Computed values

r2SCAN predicts that In₄Ni₄Sr₃ in I-43m, No. 217 has a ρ_calc of 6.41 g/cm3, a signed distance to the hull of all other phases (positive above) of 43 meV/atom, a cohesive energy per atom of 3.39 eV atom⁻¹ and an electronic DOS g(EF) of 0.57 per eV per atom. HSE06 predicts that CoCs₂F₅ in Cmmm, No. 65 has a magnetization M of 0.00 μB/atom. optB86b-vdW gives Bi₂Ge₃Se₆ in R3m, No. 160 a mean atomic volume of 25.6 Å^3/atom. Experimentally, Ga2Se3 (Cc) has a volume of 24.56 Å³/atom (diffraction). HSEsol predicts that monoclinic Ga₂Se₃ has a mean atomic volume of 24.3 Å^3/atom. PBEsol+DMFT at 600 K, paramagnetic predicts that Ir₃RuO₈ in Immm, No. 71 has a DMFT mass enhancement of 1.12, a Sommerfeld coefficient γ per formula unit from DMFT of 17.9 mJ/(mol K²), an instantaneous on-site magnetic moment m_inst (DMFT) of 1.426 Bohr magnetons, a DMFT persistent local moment of 0.29 Bohr magnetons and a DMFT spectral gap in the paramagnetic state of 0.0 eV. r²SCAN+U predicts that LiLa4NiO8 in Cmmm has a mean atomic volume of 13.0 Å^3/atom. r²SCANh gives SnGeO₄ in P-42₁m, No. 113 a theoretical direct band gap of 2.93 eV, a ρ_calc of 6.71 g/cm3 and a signed distance to the hull of all other phases (positive above) of 42 meV/atom. PBEsol predicts that SnTi₃ in Pm-3m, No. 221 has a modulus of rigidity (G) of 40 GPa and a Young's modulus of 108 GPa.